Computed values

Formula	Space group	System	observed	Functional	Volume per atom [Å³/atom]
rutile germanium dioxide	-	starting from orthorhombic Pnnm	volume = 9.21 Å³/atom (diffraction)	DFT (PBEsol)	9
Fe2AlB2 MAB phase	-	under biaxial strain of +0.5% in the (100) plane	unstrained Fe2AlB2 (Cmmm): volume = 9.28 Å³/atom (diffraction)	SevenNet-l3i5 (machine-learned potential)	9
FeCo4	C2/m	+3% strain applied along the [100] axis	-	DFT (PBEsol)	11
Ba3LaFeO6	R-3c	-	-	PBE+U	17